Crystal; Symmetry; Case; measured; Functional; Remark; Calculated electronic band gap [eV]
Fe4RuTa; F-43m, cubic; -; -; HSE; -; 0.00
ScSrNaF6; P312, trigonal; -; -; HSE; doubtful: two programs disagree under PBEsol; 9.28
α-beryllium oxide; -; -1.5% biaxial strain in the (11-20) plane; unstrained BeO (wurtzite, P63mc): band gap = 10.59 eV; GGA-PBEsol; -; 7.80
manganese aluminum boride MAB phase; Cmmm, orthorhombic; -1% uniaxial strain along [100]; unstrained Mn2AlB2 (Cmmm): band gap = 0 eV (metallic, no gap); r2SCAN+rVV10; -; 0.00
Nb2IrCu; P4/mmm; -; -; r²SCAN; -; 0.00
MgGa2HfO6; R3; +2.4% uniaxial strain along [11-20], other dimensions held; -; GGA-PBEsol; -; 3.39
germanium disulfide (GeS2); I-42d, tetragonal; at 6 GPa; GeS2 (amorphous, glass) at ambient pressure: optical gap = 3.2 eV (approximate); DD-r2SCANH; -; 3.13
Zn4Cd2S5Se; R3m, rhombohedral; -; -; SCAN0; -; 3.29